Compound; Space group; System; Functional; Remark; Result; observed
NbTaP2; C2; (010) biaxial strain, ε = +1%; DFT-LDA; -; "energy relative to the unstrained cell 3.995 meV/atom; mean in-plane stress, positive in tension 4.157 GPa"; -
NiO2; R-3m; (0001) biaxial strain, ε = -1.2%; PBE+D3(BJ); -; "hole mass (harmonic mean over directions) 3.479 m_e; energy relative to the unstrained cell 3.861 meV/atom; mean in-plane stress, positive in tension -4.495 GPa"; -
PbRbI2Br; P4/mmm; at 3 GPa; DFT (PBEsol); without LO-TO splitting; top optical phonon 160 cm-1; -
Hf3Zr; Pmm2; +1.2% biaxial strain in the (010) plane; DFT (PBE); -; "density of states within about 0.2 eV of the Fermi level 0.799 states/eV per atom; mean Fermi velocity 3.442 10⁵ m/s"; -
Cr2LaKO6; P4/mmm; at 4 GPa; DFT (PBE); -; net moment 0.40 μB/atom; -
Nb2Ti2HfN5; R3m; -2% [11-20] uniaxial strain; SevenNet-0 (machine-learned potential); -; "energy relative to the unstrained cell 2.380 meV/atom; uniaxial stress, positive in tension -3.541 GPa"; -
AuBiSe2; P3m1; at 8 GPa; PBE+D3(BJ); -; density of states within about 0.2 eV of the Fermi level 0.702 states/eV per atom; -
B6P5N; P31m; -; GFN1-xTB (tight binding); -; volume 10.8 Å³/atom; -
AuInSSe; R3m; at 6 GPa; DFT-LDA; -; "density of states within about 0.2 eV of the Fermi level 0.453 states/eV per atom; mean Fermi velocity 5.937 10⁵ m/s"; -
Hg3Cd3S5Se; P3m1; -; PBE+D3; doubtful: it includes the strain energy of another functional's geometry; energy of formation -0.43 eV/atom; -
B2 CsBr; -; -; GW (G0W0 from PBE); -; computed smallest direct gap 6.593 eV; band gap 7.3 eV
Al2Au3Co3; Fmmm; -; optB86b-vdW; -; net moment 0.31 μB/atom; -
VTaSe2Te2; P-6m2; using the TaNbSe2Te2 cell parameters; LDA (VWN); -; computed band gap 0.00 eV; -
SnSc3C; Pm-3m; -; DFT (PBEsol); -; bulk modulus 109 GPa; -
W4S5Se3; P1; -; GFN1-xTB (tight binding); -; volume 17.5 Å³/atom; -
Sc2AlN3; C2/m; -; AM05; doubtful: it includes the strain energy of another functional's geometry; energy relative to the Immm order -8.544 meV/atom; -
MgBaLi4Si2; Pmm2; (100) biaxial strain, ε = -1.2%; DFT (PBEsol); -; "longest distance from Mg to its first shell of neighbours 3.389 Å; strain normal to the (100) plane 0.534 %"; -
LiTaN2; R-3m; -; DFT (PBE); -; energy of formation -0.89 eV/atom; -
GeSi4; R-3m; -; DFT (PBE); -; volume 21.0 Å³/atom; -
La2ZnSiO6; P4/mmm; -; MACE-MPA-0+D3(BJ) (machine-learned potential); -; bulk modulus 185 GPa; -
Fe5V5Si6; Amm2; -; DFT (PBE); -; "lattice constant a 4.718 Å; lattice constant b 11.75 Å; lattice constant c 6.942 Å"; -
ScTaInC; P3m1; P3m1 order with 33% unlike pairs; DFT (PBEsol); -; volume 16.3 Å³/atom; -
NiPtCo6; P-6m2; +2% strain along [11-20], no Poisson relaxation; DFT (PBEsol); -; "density of states within about 0.2 eV of the Fermi level 0.707 states/eV per atom; spin polarisation near the Fermi level -51.62 %; largest spin moment on one atom 1.711 μB; uniaxial stress, positive in tension 6.816 GPa"; -
TaNb3O8; C222; at 8 GPa; r2SCAN meta-GGA; -; volume 11.4 Å³/atom; -